CuSnY [P63mc, no. 186] was studied in r²SCAN, where its net magnetic moment μ equals 0.00 μB/atom. Within r²SCAN, GaAs:Be (N_Be = 10^18.16 cm⁻³, T_growth = 400 °C, anion share = 0.55) is found to have a decimal logarithm of the hole number density per cubic centimetre of 18.16, an acceptor transition level relative to the VBM of 0.0202 eV and a chemical potential excess over saturation of -0.594 eV. EuCo2P2 [I4/mmm] was studied in GGA-PBE, where its maximum local moment m_max equals 6.67 μB, its magnetization equals 0.00 T, its Fermi-level spin polarization magnitude equals 0.0 % and its min(E_non-FM) − E_FM equals -4 meV per magnetic atom. rock-salt SeYb [Fm-3m, no. 225] was studied in r²SCAN+rVV10, where its calculated band gap equals 0.00 eV. When it is measured, the band gap is 1.35 eV (lower end of a quoted experimental range). H4K2Zn [P21/m, no. 11] was studied in HSE, where its calculated smallest valence-to-conduction band separation at the same k-point equals 5.31 eV. Within r²SCAN+rVV10, CsCuO4Sc2 [P-6m2, no. 187] is found to have a net magnetic moment μ of 0.00 μB/atom. Within PET-MAD, AsPRh6Si(001) [I4mm, no. 107] is found to have an E_ads(N2, molecular) (MLIP energies and geometries) of -0.73 eV. Si: silicon with 2 Na and 1 H added, and 1 Si removed, in charge state −1, structure cd41a6 was studied in PBEsol, where its net change in energy since the start equals 0.24 eV.